First-principles data

the (001) AgAl surface (space group I4₁/amd) (t_film = 6.3 Å) was studied in GGA-PBE, where its E_surf equals 0.92 J m⁻².
MgCdIn₄O₈ (space group F-43m) was studied in GGA-PBEsol, where its bulk modulus B equals 141 GPa.
Within r²SCAN, K₂PbPCl (space group Cmmm) is found to have an atomic volume of 33.4 Å³ per atom.
Experiment gives AlCu (C2/m) a volume of 14.03 Å³/atom (diffraction). AlCu (space group Pmmn) was studied in GGA-PBE, where its atomic volume equals 13.8 Å³ per atom.
Within PBE0, B₄PN₃ (space group P-43m) is found to have a calculated Eg of 3.56 eV.
Within GGA-PBE, Ta substituting for Mo in ReMoO6 (space group P4mm) (1 in 4) is found to have a unit cell dimension a of 5.345 Å, a unit-cell parameter c of 3.924 Å, an average distance from the dopant site to its 6 nearest neighbors of 1.991 Å and a volume change per atom of 1.767 %.
A neutral vacant As site (site 6 of 6) in In₇AlAs₆Sb₂ (space group Pm) (supercell size: 32 atoms) was studied in DFT-LDA, where its calculated occupied-unoccupied gap equals 0.000 eV.
Experiment gives ZnTe (cubic) an ionisation energy of 5.76 eV (298 K, photoelectric threshold). the (11-20) zinc telluride surface (space group P6₄22) (t_film = 7.8 Å) was studied in HSE, where its ionization potential (IP) equals 4.76 eV.
As measured, FeBO3 (R-3c) has an ordered moment of 4.7 μB (for Fe, at 77 K). Within GGA-PBEsol, calcite-type ferric borate is found to have a largest atomic spin magnetic moment of 3.805 μB.
CoCu₃ (space group C2/c) was studied in MACE-MPA-0 (machine-learned potential), where its lowest zone-center optical phonon frequency (negative if imaginary) equals 113.4 1/cm.
the (11-20) Pb₂SnS₂Se surface (space group P3m1) (t_film = 4.3 Å) was studied in r²SCAN, where its conduction band minimum below the vacuum level equals 3.16 eV.
Within rev-vdW-DF2, the (100) thorium diantimonide surface (space group P4/nmm) (t_film = 6.5 Å) is found to have a calculated Eg of 0.00 eV.
Within DFT-LDA, a neutral vacant Zn site (4-fold site) in zinc metasilicate (space group Cm) (40-site supercell, all Δμ = 0 relative to the elemental phases) (remark: doubtful: it includes the strain energy of another functional's geometry) is found to have an E_form of 3.47 eV.
Within GGA-PBE, the (11-20) Al₄P₂AsSb surface (space group R3m) (t_film = 10.1 Å) is found to have an ionization potential (IP) of 4.98 eV.
Within HSEsol, a neutral vacant Te site in Sn₂S₃Te (space group R-3m) (supercell size: 24 atoms) is found to have a calculated widest DOS gap near the Fermi level EF of 0.662 eV and a calculated occupied-unoccupied gap of 0.662 eV.
Within r²SCAN, the (001) silicon surface (space group C2/m) (H-capped slab of thickness 17.3 Å) is found to have an ionization potential (IP) of 5.01 eV.